Simulation summary

Task: estimate the r2SCAN+U result for F6ScV in Imma, orthorhombic (remark: the magnetic order is undecided).
Answer: total magnetic moment per atom 0.2 μ_B/atom

Task: estimate the GGA-PBEsol result for HTi in Cccm, orthorhombic.
Answer: volume per atom 9 Å^3/atom

Q: What does r²SCAN give for Ag2O7P2 in C2/m, monoclinic?
A: The crystallographic density D_x is 4.09 g/cm³ and the atomisation energy per atom is 4.45 eV per atom.

Q: What does r2SCAN+U+rVV10 give for CrF2 in Pca21, orthorhombic?
A: The volume per atom is 13 Å^3/atom.
As measured, CrF2 (P21/c) has a volume of 12.96 Å³/atom (diffraction).

Task: estimate the r²SCAN result for C2K2O5 in P1, triclinic.
Answer: volume per atom 16 Å^3/atom

Q: What does PBE+U give for LiMnO12Re3 in Pm, monoclinic?
A: The E_form is -2.2 eV per atom.

Task: estimate the r2SCAN+U result for Al2NiO6Si in R3, rhombohedral.
Answer: incompressibility 252 GPa

Task: estimate the r²SCAN result for Mg2PtZr6 in P-62m, hexagonal.
Answer: volume per atom 22 Å^3/atom